CaZn2Sb2 (P-3m1, no. 164) by HSE06 hybrid DFT → theoretical minimum direct band gap 0.51 eV, theoretical Eg^SOC 0.26 eV, theoretical lowest direct energy gap with spin–orbit effects 0.26 eV [experiment: band gap 0.26 eV (polycrystal, thermal gap from the Seebeck maximum)]
KNaCrO4 (P3m1) by r2SCAN meta-GGA → formation enthalpy -2.10 eV/atom
Ca4PbS5 (C2/m) by r2SCAN meta-GGA → energy above the convex hull 14 meV/atom, energy of cohesion 4.68 eV/atom, ρ 3.67 g/cm^3, heat of formation with spin-orbit effects included -2.061 eV/atom
Sc4MgAu5 (P4/mmm, no. 123) by r2SCAN meta-GGA → L* (CIELAB colour) 74, CIELAB a* (+ red, − green) 8, CIE 1976 b* coordinate 15, chroma C* 17